{"compound": "WHfS₄", "space_group": "R3m, No. 160", "method": "vdW-DF", "density of states N(E) averaged over approximately EF ± 0.2 eV [states/eV per atom]": 0.138}
{"compound": "Si₆C₅Ge", "space_group": "Cm, No. 8", "method": "PET-OMAD-S (machine-learned potential)", "cell volume per atom [Å³ per atom]": 12}
{"compound": "chromium niobate (CrNbO₄)", "space_group": "Pmn2₁, No. 31", "method": "PET-OMat-S (machine-learned potential)", "incompressibility [GPa]": 92, "expt.": "CrNbO4 (alloy, P42/mnm): bulk modulus = 180 GPa"}
{"compound": "InP", "space_group": "P63/mmc", "method": "DFT (PBE)", "density of states N(E) averaged over approximately EF ± 0.2 eV [states/eV per atom]": 0.370, "⟨vF⟩ [10⁵ m/s]": 6.471, "isotropic shear modulus μ (Hill approximation) [GPa]": 23.63, "Hill-averaged Young's modulus [GPa]": 63.85, "relative energy vs. the sphalerite-type polymorph [meV/atom]": 304.1, "expt.": "InP (F-43m): shear modulus = 34 GPa, Young's modulus = 89 GPa"}
{"compound": "ordered ZnS₀.₅Se₀.₅", "space_group": "R3m, No. 160", "system": "+1.5% uniaxial strain along [1-100]", "method": "DFT (PBE)", "cell parameter a [Å]": 3.986, "c [Å]": 19.30, "mass per unit volume [g/cm³]": 4.582, "mean nearest-neighbor separation [Å]": 2.389, "shortest bond length from Zn to its first coordination sphere [Å]": 2.355, "distance from zinc to the furthest atom in its first coordination sphere [Å]": 2.480}
{"compound": "Hg3SSeTe", "space_group": "P3m1", "method": "PBE+D3", "computed energy gap [eV]": 0.0}
{"compound": "Ti₂InC MAX phase", "system": "+1.5% uniaxial strain along [11-20]", "method": "DFT (PBEsol)", "density of states N(E) averaged over approximately EF ± 0.2 eV [states/eV per atom]": 0.311, "ΔE vs. the undeformed cell [meV/atom]": 2.706, "uniaxial stress (tension positive) [GPa]": 4.005}
{"compound": "ordered Ge₀.₁₂₅Si₀.₈₇₅", "space_group": "Amm2, No. 38", "method": "r2SCAN meta-GGA", "lowest Γ-point phonon frequency excluding acoustic modes (imaginary reported as negative) [cm^-1]": 91.91}
{"compound": "YAl2Si2", "space_group": "P-3m1", "system": "at 8 GPa", "method": "DFT (PBEsol)", "cell parameter a [Å]": 4.063, "c [Å]": 6.324, "mass per unit volume [g/cm³]": 3.655, "mean nearest-neighbor separation [Å]": 2.515, "shortest bond length from Al to its first coordination sphere [Å]": 2.434, "distance from aluminum to the furthest atom in its first coordination sphere [Å]": 2.472, "expt.": "YAl2Si2 (P-3m1) at ambient pressure: a = 4.195, c = 6.581 Å (powder, X-ray diffraction)"}
{"compound": "AgLi3", "space_group": "P63/mmc", "method": "DFT-LDA", "remark": "doubtful", "density of states N(E) averaged over approximately EF ± 0.2 eV [states/eV per atom]": 0.388}
{"compound": "LiIrAl₂", "space_group": "Fm3̄m, No. 225", "system": "on the lattice of LiIrGa2", "method": "r2SCAN meta-GGA", "density of states N(E) averaged over approximately EF ± 0.2 eV [states/eV per atom]": 0.374, "⟨vF⟩ [10⁵ m/s]": 8.132}
{"compound": "metacinnabar (mercury sulfide)", "method": "MACE-MPA-0 (machine-learned potential)", "isotropic shear modulus μ (Hill approximation) [GPa]": 15.16, "Hill-averaged Young's modulus [GPa]": 41.17, "elastic stiffness c11 [GPa]": 58.37, "elastic stiffness c12 [GPa]": 43.43, "elastic stiffness c44 [GPa]": 24.25, "ν_VRH": 0.358, "expt.": "C11 = 81.3 GPa (β, 300 K), C12 = 62.2 GPa (β, 300 K), C44 = 26.4 GPa (cubic)"}
{"compound": "YBiTe₃", "space_group": "R3m, No. 160", "system": "+1.6% biaxial strain in the (0001) plane", "method": "DFT (PBE)", "computed direct band gap [eV]": 0.837}
{"compound": "ordered Hf₀.₅Zr₀.₂₅Ti₀.₂₅O₂", "space_group": "Pm, No. 6", "method": "DFT (PBEsol)", "cell volume per atom [Å³ per atom]": 11}
{"compound": "ordered In₀.₂₅Al₀.₇₅P₀.₇₅As₀.₂₅", "space_group": "Pmm2, No. 25", "method": "GFN1-xTB (tight binding)", "cell volume per atom [Å³ per atom]": 23}
{"compound": "ordered Sn₁.₅Ge₀.₅C", "space_group": "P6₃mc, No. 186", "system": "+1.5% biaxial strain in the (11-20) plane", "method": "RPBE", "density of states N(E) averaged over approximately EF ± 0.4 eV [states/eV per atom]": 0.206}
{"compound": "Li₂FeO₃", "space_group": "Cmc2₁, No. 36", "system": "+2% biaxial strain in the (100) plane", "method": "DFT (PBEsol)", "computed energy gap [eV]": 0.3}
{"compound": "GaAl3S4", "space_group": "I-42m", "system": "at 7.5 GPa", "method": "DFT (PBEsol)", "density of states N(E) averaged over approximately EF ± 0.2 eV [states/eV per atom]": 0.095}
{"compound": "rock-salt zinc telluride", "method": "DFT (PBE)", "cell volume per atom [Å³ per atom]": 24, "expt.": "ZnTe (F-43m): volume = 28.22 Å³/atom (diffraction)"}
{"compound": "InBAsSb", "space_group": "Pmm2", "system": "+1% biaxial strain in the (001) plane", "method": "RPBE", "cell volume per atom [Å³ per atom]": 24}
{"compound": "ThAu", "space_group": "Cmcm", "system": "-3% biaxial strain in the (001) plane", "method": "DFT (PBEsol)", "cell volume per atom [Å³ per atom]": 24}
{"compound": "Pb₂AuTaO₆", "space_group": "Fm3̄m, No. 225", "method": "SevenNet-l3i5 (machine-learned potential)", "remark": "without LO-TO splitting", "highest-frequency Γ mode without LO–TO splitting [cm^-1]": 751}
{"compound": "hafnium silicate (HfSiO₄)", "space_group": "Cmmm, No. 65", "method": "AM05", "cell volume per atom [Å³ per atom]": 10, "expt.": "HfSiO4 (I41/amd): volume = 10.73 Å³/atom (diffraction)"}
{"compound": "BaCaTi2O6", "space_group": "R3m", "system": "on the lattice of BaSrTi2O6", "method": "DFT (PBEsol)", "mean nearest-neighbor separation [Å]": 2.014, "⟨d⟩ from the Ca site to its 12 NNs [Å]": 2.803}
{"compound": "K₂ZnO₂", "space_group": "Immm, No. 71", "method": "DFT (PBEsol)", "mass per unit volume [g/cm³]": 3.347, "mean nearest-neighbor separation [Å]": 2.261, "cell parameter a [Å]": 3.098, "lattice parameter b [Å]": 5.254, "c [Å]": 10.70, "⟨d⟩ from the Zn site to its 4 NNs [Å]": 2.052, "expt.": "K2ZnO2 (orthorhombic, Ibam): density = 3.36 g/cm³"}
{"compound": "Fe₃Co₂Pd₅", "space_group": "C2/m, No. 12", "system": "+1.6% biaxial strain in the (100) plane", "method": "DFT-LDA", "magnetic moment per atom [μ_B/atom]": 1.5}
{"compound": "ordered W₀.₅Mo₀.₅O₃", "space_group": "Imma, No. 74", "system": "at 4.5 GPa", "method": "PET-OMAD-S (machine-learned potential)", "cell volume per atom [Å³ per atom]": 14}
{"compound": "Ta₆V₃Ni₃C₂", "space_group": "Imm2, No. 44", "method": "DFT (PBE)", "cell parameter a [Å]": 8.138, "lattice parameter b [Å]": 8.164, "c [Å]": 11.55}
{"compound": "Bi₄PO₄I", "space_group": "C2/m, No. 12", "method": "PBE+D3", "remark": "doubtful: the gap is so narrow that the bands may be inverted", "electron effective mass [m0]": 0.13}
{"compound": "CuAu-ordered In₀.₅Ga₀.₅Sb", "space_group": "P4̄m2, No. 115", "method": "PET-OMAD-S+D3(BJ) (machine-learned potential)", "cell volume per atom [Å³ per atom]": 30}
{"compound": "Pb2TiHfO6", "space_group": "Pmm2", "system": "-3% biaxial strain in the (001) plane, other dimensions held", "method": "PET-OMat-S (machine-learned potential)", "ΔE vs. the undeformed cell [meV/atom]": 26.52, "average in-plane normal stress (+ tensile, − compressive) [GPa]": -10.91}
{"compound": "wüstite (iron(II) oxide)", "system": "started as R-3m", "method": "DFT (PBE)", "magnetic moment per atom [μ_B/atom]": 2.0}